Zn<sub>2</sub>MgBeS<sub>4</sub> (space group P-42m), -1% (100) biaxial strain; PBEsol; static relative permittivity: 8
YRbTe<sub>2</sub> (space group P-3m1); PBEsol; static relative permittivity: 13
InS (space group Pnnm); r2SCAN; static relative permittivity: 14
Mg<sub>3</sub>BN<sub>3</sub> (space group P6<sub>3</sub>/mmc), +3% strain applied along the [1-100] axis; PBEsol (remark: doubtful); static relative permittivity: 9
LaNa<sub>2</sub>CsCl<sub>6</sub> (space group R3); PBEsol; static relative permittivity: 7
Al<sub>3</sub>YN<sub>4</sub> (space group I-42m); r2SCAN; static relative permittivity: 10
Ba6SnS8 (space group Fm-3m); r2SCAN; static relative permittivity: 12
Hg<sub>2</sub>BeMgS<sub>4</sub> (space group I-42m); PBEsol (remark: doubtful); static relative permittivity: 13
TaScO<sub>4</sub> (space group C2/m); PBEsol; static relative permittivity: 17
AgAlO2 (space group P63/mmc), +2% uniaxial strain along [0001]; PBEsol; static relative permittivity: 11
ZnV2O6 (space group Amm2), +2% biaxial strain in the (001) plane, other dimensions held; r2SCAN; static relative permittivity: 17; vs experiment: unstrained ZnV2O6 (C2/m): static permittivity 14.6 (polycrystal, microwave dielectric measurement)
Zn3Se2Te (space group Imm2), +3% biaxial strain in the (001) plane; PBEsol (remark: doubtful); static relative permittivity: 11
NaKAsH (space group P3m1); PBEsol (remark: doubtful); static relative permittivity: 13
anatase (TiO<sub>2</sub>), +0.75% strain applied along the [100] axis; PBEsol; static relative permittivity: 54; vs experiment: unstrained TiO2 (anatase, I41/amd): static permittivity 31 (298 K, at 1 MHz)
MgBeSi2As4 (space group I-4); PBEsol (remark: doubtful); static relative permittivity: 13
ordered Cd<sub>0.75</sub>Zn<sub>0.25</sub>Se<sub>0.25</sub>Te<sub>0.75</sub> (space group Pmm2); PBEsol (remark: doubtful); static relative permittivity: 12